First-principles data

GGA-PBEsol run on Al₅GaP₆ (P31m), neutral Al-site vacancy (V(Al)) (site 1 of 2), 36-atom simulation cell (remark: doubtful: the moment doesn't fit the electron count, so bands are partly filled on this k-mesh) finished: calculated widest gap near the Fermi level = 1.319 eV, calculated gap between filled and empty levels = 0.000 eV
DD-PBE0 run on MoSSe₃W (Pmm2), S-site P (P(S)), 1 out of 8 (remark: doubtful: the k-mesh, or the interpolation on it, may be too coarse) finished: calculated widest gap near the Fermi level = 0.790 eV, net spin moment of the cell = 1 μB, largest spin moment on one atom = 0.098 μB
DD-r²SCANH run on CdS₃TeZn₃ (R3m), neutral Te on the Zn site (Te(Zn)), 32-atom simulation cell finished: calculated widest gap near the Fermi level = 1.817 eV, calculated gap between filled and empty levels = 1.817 eV
DFT-LDA run on CdZn3S4 (R3m) finished: calculated widest gap near the Fermi level = 1.313 eV, calculated gap between filled and empty levels = 1.313 eV [experimental value: Cd0.25Zn0.75S (alloy, P63mc): band gap 3.2 eV (film, optical absorption)]
B3LYP run on Al₄As₃Ga₂P₃ (Pm) finished: calculated widest gap near the Fermi level = 2.620 eV, calculated gap between filled and empty levels = 2.620 eV
HSE06 hybrid DFT run on GeO₄Zr (C2/c) finished: calculated widest gap near the Fermi level = 5.849 eV, calculated gap between filled and empty levels = 5.849 eV
GW (G0W0@PBE) run on ScGaN2 (R-3m) finished: calculated widest gap near the Fermi level = 2.485 eV, calculated gap between filled and empty levels = 2.485 eV
r2SCAN meta-GGA run on 4H-SZn, Zn-site Cr (Cr(Zn)) (site 1 of 2), 1 out of 16 finished: calculated widest gap near the Fermi level = 1.116 eV, calculated gap between filled and empty levels = 0.000 eV [experimental value: undoped SZn (4H, P63mc): band gap 3.85 eV]
PBE0@PBE run on In6WO12 (R-3) finished: calculated widest gap near the Fermi level = 4.328 eV, calculated gap between filled and empty levels = 4.328 eV
GGA-PBEsol run on Hg₂MgTe₅Zn₂ (Cm) finished: calculated widest gap near the Fermi level = 0.239 eV, calculated gap between filled and empty levels = 0.239 eV
HSE06+D3(BJ) run on CdI₄Zn (P-4m2), neutral I-site vacancy (V(I)) (next to 2 Zn), 24-atom simulation cell finished: calculated widest gap near the Fermi level = 1.914 eV, calculated gap between filled and empty levels = 0.000 eV
r²SCAN+D3(BJ)-ATM run on BaZnCO3F2 (P63/m), H substituting for F, 1 in 12 finished: calculated widest gap near the Fermi level = 5.071 eV, calculated gap between filled and empty levels = 5.071 eV
HSE06 hybrid DFT run on MgO₄Zn₃ (I4/mmm), neutral Mg-site vacancy (V(Mg)), 40-atom simulation cell (remark: doubtful: the moment doesn't fit the electron count, so bands are partly filled on this k-mesh) finished: calculated widest gap near the Fermi level = 3.096 eV, calculated gap between filled and empty levels = 0.000 eV, net spin moment of the cell = 1 μB, largest spin moment on one atom = 0.084 μB [experimental value: MgO4Zn3 (alloy, P63mc): band gap 3.83 eV (film, optical absorption)]
mBEEF run on Ga6P3As2Sb (Cm) finished: calculated widest gap near the Fermi level = 0.697 eV, calculated gap between filled and empty levels = 0.697 eV
HSE06 hybrid DFT run on LiC₂HO₂ (P-1) finished: calculated widest gap near the Fermi level = 4.592 eV, calculated gap between filled and empty levels = 4.592 eV
GGA-PBEsol run on CdGe2O5 (P-1) finished: calculated widest gap near the Fermi level = 1.687 eV, calculated gap between filled and empty levels = 1.687 eV